PBE predicts that LiO3Br (space group R3m) has a formation energy of -0.44 eV/atom. Experiment gives LiO3Br (phase not stated) a formation enthalpy of -356.4 kJ/mol (single crystal, 298 K).

PBEsol gives orthorhombic YNiC₂ (space group Amm2, no. 38) a density of 6.031 g/cm³, a mean distance to the nearest neighbour of 1.817 Å, a lattice constant a of 3.560 Å, a lattice constant b of 4.480 Å, a lattice constant c of 5.927 Å and a mean distance from the Y site to its 14 nearest neighbours of 2.755 Å. In the lab, YNiC2 (Amm2) shows a = 3.572, b = 4.507, c = 6.032 Å (single crystal, 320 K, single-crystal X-ray diffraction, on the paper's own axes).

PBE0@PBE gives rhombohedral GaBAs₂ (space group R3m, no. 160) (+0.8% biaxial strain parallel to (0001)) a calculated band gap of 1.66 eV.

PBE predicts that rhombohedral VNbCP (space group R3m, no. 160) has a density of states within about 0.2 eV of the Fermi level of 0.598 states/eV per atom and a mean Fermi velocity of 3.380 10⁵ m/s.

PBE gives tetragonal MgH₂ a volume of 10.2 Å³/atom. Experimentally, MgH2 (P42/mnm) has a volume of 10.27 Å³/atom (diffraction).

PET-OMat-S (machine-learned potential) gives H-phase Ti₂CS a formation energy of -1.28 eV/atom.

HSE06 predicts that NaCl (-0.75% biaxial strain parallel to (001)) has a calculated smallest direct gap of 6.655 eV. As measured, unstrained NaCl (Fm-3m) has a band gap of 8.6 eV (298 K).

PET-OMAD-S (machine-learned potential) predicts that CdTe (+3% biaxial strain parallel to (001)) has an energy relative to the unstrained cell of 7.136 meV/atom and a mean in-plane stress, positive in tension of 1.050 GPa.

PET-OMAD-S (machine-learned potential) predicts that hexagonal ZrNbN₂ (space group P-6m2, no. 187) has a formation energy of -1.64 eV/atom.

PBEsol predicts that rhombohedral Ba₂CuO₂I (space group R-3m, no. 166) (remark: without LO-TO splitting) has a highest zone-center phonon frequency of 643 cm-1.

PBEsol predicts that AlN has a hole mass (harmonic mean over directions) of 0.656 m_e, a shear modulus (Hill average) of 119.8 GPa, a Young's modulus (Hill average) of 300.1 GPa, an elastic constant C11 of 381.3 GPa and an elastic constant C12 of 137.7 GPa. Measurements on it find a shear modulus of 128 GPa (isotropic average), a Young's modulus of 320 GPa (295 K, ultrasonic pulse-echo overlap), a C11 of 390 GPa (wurtzite) and a C12 of 148.5 GPa (single crystal, ultrasonic pulse-echo).

PBEsol gives cubic Li₃Sb (uniaxial strain ∥ [111]: +0.5%) an energy relative to the unstrained cell of 0.094 meV/atom and a uniaxial stress, positive in tension of 0.496 GPa.